How well do first-principles methods describe Ni(C4H6N8)(N3)2 (P-1)?

Volume: calculated: r2SCAN meta-GGA 10.24 Å³/atom; r2SCAN+rVV10 9.76 Å³/atom | experiment: 10.23 Å³/atom (293 K, diffraction)